Calculated properties

Formula & Space group & Case & Method & Remark & Result & expt. \\
\hline
orthorhombic YScRhPd & Imm2 & - & r2SCAN & - & density of states within about 0.4 eV of the Fermi energy 0.536 states/eV per atom; Voigt–Reuss–Hill shear modulus 33.00 GPa; E$_{Hill}$ 90.53 GPa; mixing energy relative to Sc$_{2}$RhPd and Y$_{2}$RhPd in the Fm-3m structure 35.94 meV per atom; ν$_{H}$ 0.372; v$_{L}$ (polycrystal) 4.638 km/s & - \\
monoclinic Sr$_{2}$In$_{3}$Bi$_{2}$ & C2/m & (110) surface plane, 14.2 Å thick film & HSE06 & - & density of states within about 0.2 eV of the Fermi energy 0.266 states/eV per atom & - \\
hexagonal TaMo$_{3}$Se$_{6}$Te$_{2}$ & P-6m2 & In substituting for Mo (site 2 of 2), x_In = 11.1% & rev-vdW-DF2 & - & density of states within about 0.4 eV of the Fermi energy 0.438 states/eV per atom & - \\
tetragonal Pb$_{4}$SSe$_{3}$ & P4/mmm & neutral Se-on-Pb antisite (next to 4 S and 2 Se), pure-element reservoirs, 32-atom supercell & LDA & doubtful: it includes the strain energy of another functional's geometry & formation energy E$_{f}$ 2.69 eV & - \\
B-vanadium(V) oxide & - & Mo substituting for vanadium, 1 of 12 replaced & HSE06 & - & calculated largest E$_{g}$ near the Fermi energy 1.575 eV; calculated occupied-unoccupied gap 1.033 eV; net spin magnetization integrated over the cell 1 μ_B; maximum atom-resolved spin moment 0.654 μ_B & V2O5 (phase not stated): optical gap 2.2 eV (undoped) \\
Ba2HgAsSb & P-1 & - & M05-2X & - & calculated largest E$_{g}$ near the Fermi energy 2.635 eV; calculated occupied-unoccupied gap 2.635 eV & - \\
tetragonal LaPtAuSi$_{2}$ & P4/nmm & (100) surface plane, 12.9 Å thick film & HISS+SOC & - & calculated band gap 0.00 eV & - \\
tetragonal SrHfPt & P4/nmm & - & PBEsol & - & density of states within about 0.2 eV of the Fermi energy 0.866 states/eV per atom; Voigt–Reuss–Hill shear modulus 26.25 GPa; E$_{Hill}$ 68.84 GPa; C11 124.7 GPa; C12 42.63 GPa; C13 41.76 GPa & - \\
Ru8GeSi7 & P4/mmm & Sb substituting for Si (site 5 of 5), 7.14% Sb & r2SCAN & - & lattice constant a 4.173 Å; c 11.79 Å; doped-site bond distance d$_{avg}$, averaged over the 8 nearest neighbours 2.611 Å; change in average atomic volume 2.560 % & - \\
monoclinic Ca$_{3}$Pt$_{2}$Ga$_{4}$ & C2/m & Au substituting for Pt, 1 of 6 replaced & r2SCAN & - & lattice constant a 10.84 Å; cell length b 4.275 Å; c 8.861 Å; doped-site bond distance d$_{avg}$, averaged over the 4 nearest neighbours 2.646 Å; change in average atomic volume 0.506 % & - \\
Cs2S & Pnma & (110) surface, 13.5 Å film & PBEsol & - & ionization potential 2.69 eV & - \\
tetragonal IrCoGe$_{2}$ & P4/mmm & (110) surface plane, 8.2 Å thick film & PBEsol & - & mean nearest-neighbour (NN) spacing 2.465 Å; slab thickness between the outermost nuclei 6.460 Å; shortest interatomic contact 2.319 Å & - \\
tetragonal MgYGe & I4/mmm & - & AM05 & - & bulk elastic modulus 70 GPa & - \\
Sc3RhGaAl2Sn2 & Amm2 & (010) surface, 12.0 Å film & r2SCAN+rVV10 & - & surface formation energy 1.27 J m⁻² & - \\
TiIrGe & Pnma & (001) surface, 3.7 Å film & HSE06 & - & calculated band gap 0.00 eV & bulk TiIrGe (Pnma): band gap 0 eV (a metal, no gap) \\
tetragonal Cu$_{4}$O$_{3}$ & I4$_{1}$/amd & W substituting for Cu (4-fold site), 1 of 16 replaced & WC & - & density of states within about 0.4 eV of the Fermi energy 0.450 states/eV per atom; spin polarization near the Fermi level -4.83 %; net spin magnetization integrated over the cell 1.755 μ_B; maximum atom-resolved spin moment 0.398 μ_B & - \\
tetragonal LaScP & I4/mmm & - & HSE06 & - & enthalpy of formation -1.17 eV per atom & - \\
trigonal In$_{5}$GaAs$_{3}$Sb$_{3}$ & P3m1 & neutral missing In atom (site 4 of 5), pure-element reservoirs, 36-atom supercell & r2SCAN & - & formation energy E$_{f}$ 3.74 eV & - \\
CuAl2-type dichromium boride & - & (100) surface plane, 5.1 Å thick film & PBEsol+SOC & doubtful: the result may owe much to the strain of another method's geometry & density of states within about 0.2 eV of the Fermi energy 0.747 states/eV per atom; maximum atom-resolved spin moment 3.112 μ_B & - \\
monoclinic In$_{3}$Ga$_{2}$Al$_{2}$Sb$_{7}$ & Cm & neutral missing Sb atom (site 5 of 7), supercell size: 42 atoms & HSE06 & - & calculated occupied-unoccupied gap 0.000 eV & - \\
tetragonal SrCaGe & P4/nmm & - & PBEsol & - & C44 16.63 GPa; ν$_{H}$ 0.253; v$_{L}$ (polycrystal) 4.047 km/s; polycrystalline shear wave velocity 2.326 km/s; Debye temperature from elastic constants 245.9 K & - \\
tetragonal In$_{2}$Ga$_{2}$BAs$_{5}$ & I-4m2 & Bi substituting for As (next to 4 Ga), 1 of 25 replaced & HSE06 & doubtful: it includes the strain energy of another functional's geometry & substitution energy E$_{sub}$ 1.37 eV & - \\
tetragonal NbRuAl$_{2}$ & P4/mmm & - & LAK & - & density of states within about 0.4 eV of the Fermi energy 0.539 states/eV per atom & - \\
Mg3Cd3Zn2S8 & P-4 & neutral Zn vacancy (site 2 of 2), 32-atom cell & HSE06 & doubtful: the cell, or its vacuum, may be too small for this result & calculated largest E$_{g}$ near the Fermi energy 1.629 eV; calculated occupied-unoccupied gap 1.147 eV & - \\
bcc iron & Im-3m & - & PBEsol+DMFT & - & maximum long-time d-shell magnetic moment in the paramagnetic phase 1.630 μ_B; largest instantaneous d-shell magnetic moment 2.270 μ_B & - \\
monoclinic La$_{6}$As$_{2}$SbBi$_{3}$ & C2/m & - & PBEsol & - & density of states within about 0.4 eV of the Fermi energy 0.237 states/eV per atom & - \\
tetragonal Fe$_{2}$Al & I4$_{1}$/amd & (110) surface plane, 3.8 Å thick film & r2SCAN & - & mean nearest-neighbour (NN) spacing 2.453 Å; slab thickness between the outermost nuclei 2.771 Å; shortest interatomic contact 2.276 Å & - \\
cubic BaSrMgTaO$_{6}$ & F-43m & - & r2SCAN+D3(BJ)-ATM & - & density of states within about 0.4 eV of the Fermi energy 0.671 states/eV per atom & - \\
tetragonal TaW$_{4}$Ir$_{5}$ & P4/mmm & (110) surface plane, 3.9 Å thick film & PBEsol & - & vacuum work function 4.66 eV & - \\
tetragonal ThZrN$_{2}$I$_{2}$ & P4mm & - & TASK & - & electron effective mass m* 2.09 m_0 & - \\
trigonal CdHgZn$_{4}$S$_{6}$ & P3m1 & neutral interstitial H atom, supercell size: 36 atoms & r2SCAN & - & maximum displacement of a host atom from its unrelaxed position 0.534 Å & - \\
ZrTiPd2 & - & (110) film, about 13 Å thick (on the ordered crystal's own axes), with Pt for the outermost Pd & r2SCAN & - & calculated band gap 0.00 eV & - \\